1. Y3ZnN [Pm-3m], (100) surface: r²SCAN surface energy 1.1 J/m2
2. AgGa2AsSe2 [I-4m2]: r²SCAN volume 24 Å³/atom
3. AsS$_2$Y$_4$ [Cmcm]: r²SCAN shear modulus 38 GPa, Young's modulus 100 GPa
4. Al$_2$Hf$_5$N$_3$(01$\bar{1}$5) slab [R$\bar{3}$m]: r²SCAN surface energy 1.8 J/m2
5. Ca$_2$Cu$_2$HfS$_5$ [C2/m]: PBE0 calculated least direct gap 2.03 eV, calculated band gap with spin-orbit coupling 1.80 eV, density 4.64 g/cm³, energy above competing phases 27 meV/atom
6. Cd$_3$Sr$_4$Tl [I4/mmm]: r²SCAN resistivity at 300 K 32 μΩ cm
7. InSn$_2$Y(111) slab [Cmmm]: r²SCAN work function 3.8 eV
8. CdCu$_2$Se$_4$Si [I$\bar{4}$2m]: r²SCAN+rVV10 magnetic moment 0.0 μB/atom
9. LiP [P21/c]: r²SCAN shear modulus 29 GPa, Young's modulus 70 GPa
10. AuIn$_5$S$_4$Se$_4$ [Cmm2]: r²SCAN electronic permittivity by r2SCAN 6.92
11. HgVO3 [P-1]: Boltzmann equation in r²SCAN+rVV10 share of the lattice thermal conductivity that is tunnelling between modes at 300 K by the Boltzmann equation in r2SCAN 10.27 %, ratio of the lattice thermal conductivity in r2SCAN with dispersion forces at 300 K in the best direction to that in the worst 3.25, lattice thermal conductivity in its worst direction at 300 K by the Boltzmann equation in r2SCAN 1.11 W/(m K), mean width of the phonons, as a share of their frequency, in r2SCAN with dispersion forces at 300 K 3.2 %, mean lattice thermal conductivity at 300 K by the Boltzmann equation in r2SCAN 2.10 W/(m K)
12. Ba$_2$S$_4$Sn [P2$_1$/c]: r²SCAN electronic permittivity by r2SCAN 4.86
13. CuInSSe [I2$_1$2$_1$2$_1$]: HSE06 with spin-orbit coupling where it matters, averaged at 300 K, over all directions mean hole mass in HSE06 0.89 mₑ
14. zinc-blende CdS [F-43m], temperature: 300: Boltzmann equation in r²SCAN+rVV10 mean lattice thermal conductivity at 300 K by the Boltzmann equation in r2SCAN 12.70 W/(m K), lattice thermal conductivity in its worst direction at 300 K by the Boltzmann equation in r2SCAN 12.70 W/(m K), ratio of the best direction's lattice thermal conductivity to the worst's at 300 K by the Boltzmann equation in r2SCAN 1.00, mean width of the phonons, as a share of their frequency, at 300 K by the Boltzmann equation in r2SCAN 0.92 %, share of the lattice thermal conductivity that is tunnelling between modes at 300 K by the Boltzmann equation in r2SCAN 0.64 % [measured: CdS (P63mc): thermal conductivity 16 W/(m K) (300 K)]
15. Dy$_2$InRh$_3$ [P$\bar{3}$m1]: r²SCAN shear modulus 47 GPa, Young's modulus 127 GPa
16. CdCu$_2$Se$_2$SnTe$_2$ [Fmm2]: Boltzmann equation in r²SCAN (remark: without scattering by electrons) ratio of the best direction's lattice thermal conductivity to the worst's at 300 K by the Boltzmann equation in r2SCAN 1.22, lattice thermal conductivity in its worst direction at 300 K by the Boltzmann equation in r2SCAN 3.64 W/(m K), mean lattice thermal conductivity at 300 K by the Boltzmann equation in r2SCAN 4.13 W/(m K)
17. AlCa$_2$O$_6$Ta [P2$_1$/c]: derived from first-order quasi-harmonic phonons in HSE06 (with r²SCAN's k-mesh correction) thermoelastic relaxation strength at 300 K by HSE06 12.79 parts per thousand
18. Sc$_3$Se$_2$Si [Immm]: r²SCAN formation energy -1.5 eV/atom
19. InNi$_2$Sc$_4$Si$_4$ [C2/m]: r²SCAN with the coupling to phonons Sommerfeld coefficient γ in r2SCAN, with any correction for spin-orbit coupling 10.70 mJ/(mol K²)
20. Cu2MgSiSeS3 [Cm], (11-2) surface: r²SCAN surface energy 0.6 J/m2
21. Co$_4$MnS$_8$ [F$\bar{4}$3m]: HSE06 calculated band gap 0.0 eV
22. AlGa$_3$Sb$_4$(110) slab [P$\bar{4}$3m]: r²SCAN+rVV10 surface energy 0.7 J/m2
23. TiCr2 [Fd-3m]: r²SCAN+rVV10 shear modulus 81 GPa, Young's modulus 216 GPa
24. AsCaRb [P6$_3$/mmc]: r²SCAN+rVV10 bulk modulus 34 GPa
25. AlCuSTe [Cc]: HSE06 calculated least direct gap 2.51 eV, calculated band gap with spin-orbit coupling 2.45 eV, density 4.56 g/cm³, energy above competing phases 43 meV/atom
26. CdZn2O3 [Cc]: B3LYP volume 14 Å³/atom
27. Ba$_3$In$_2$O$_6$ [I4/mmm]: HSE06, on the structure from r²SCANh electronic permittivity in HSE06 3.94
28. C$_4$CaNi$_3$O$_{12}$ [R32]: r²SCAN+U with the gap of HSE06, with independent particles film's extinction coefficient k at 193 nm 0.32, film's refractive index n at 193 nm 2.05
29. delafossite LaCuO2 [R-3m]: BSE on r²SCAN linear dichroism of the O K edge 2.20 Mb, depth of the O K edge's first peak under the conduction band by the Bethe-Salpeter equation 0.8 eV
30. Ca$_2$Mn$_3$O$_8$ [C2/m]: r²SCAN+U formation energy -2.4 eV/atom
31. H$_4$K$_2$Zn [Pnma]: r²SCAN calculated band gap 4.7 eV
32. Fe$_{13}$Ir$_3$(101) slab [P4/mmm]: r²SCAN surface energy 2.5 J/m2